DFT results

Compound & Symmetry & Functional & Remark & Net magnetic moment [μB per atom] & experiment \\
\hline
Ta$_3$Ni & P4$_2$/n & r²SCAN & - & 0.0 & - \\
Sr$_2$NbN$_3$ & C2/c & r²SCAN & - & 0.0 & - \\
orthorhombic SrHfO$_3$ & Pnma & r2SCAN+rVV10 & - & 0.0 & - \\
DyPdAuSi$_2$ & I$\bar{4}$m2 & r²SCAN & 4f moments left out & 0.0 & - \\
ZrNb$_2$Te$_6$ & C2/m & rev-vdW-DF2 & - & 0.0 & - \\
Hf$_2$Si & I4/mcm & r2SCAN+rVV10 & - & 0.0 & - \\
CrSBr & Pmmn & r2SCAN+rVV10 & the magnetic order is undecided & 1.0 & saturation moment per atom 0.9167 μB (orthorhombic layered van der Waals, single crystal, in a saturating field, magnetization) \\
Hf$_3$Zr$_2$Ni$_2$ & C2/c & r²SCAN & - & 0.0 & - \\
Lu$_{11}$Y$_{12}$HfO$_{26}$(O$_2$)$_{11}$ & P1 & r²SCAN & the magnetic order is undecided & 0.0 & - \\
AlThSbO6 & P-31c & HSE & - & 0.0 & - \\
Y3Rh5Ga2 & P4/mbm & r²SCAN & - & 0.0 & - \\
Ac$_4$GeSe$_3$ & I4/mmm & r2SCAN+rVV10 & - & 0.0 & - \\
MoRh$_2$ & Cmcm & r²SCAN & - & 0.0 & - \\
ScWSi & Pnma & r2SCAN+rVV10 & - & 0.0 & - \\
Th$_2$NiRu & Fm$\bar{3}$m & r²SCAN & - & 0.0 & - \\
MoCuGe$_{24}$Si$_{32}$P$_6$ & P1 & r²SCAN & - & 0.0 & - \\
Tb(SeO$_3$)F & P2$_1$/m & HSE & 4f moments left out & 0.0 & - \\
Sr$_2$Pt$_2$Sn & Fdd2 & r²SCAN & - & 0.0 & - \\
LuAgGa$_2$ & Cmcm & r²SCAN & - & 0.0 & - \\
Y$_2$MnFeO$_6$ & P2$_1$/c & r2SCAN+U & - & 0.0 & - \\
Ti$_2$WO$_6$ & P2$_1$/c & r2SCAN+U & the magnetic order is undecided & 0.2 & - \\
pyrochlore Y$_2$V$_2$O$_7$ & - & r²SCAN & - & 0.2 & - \\
LiCuO & I4/mmm & r²SCAN & - & 0.0 & - \\
La$_6$Ir$_3$Sn & P2$_1$/m & r2SCAN+rVV10 & - & 0.0 & - \\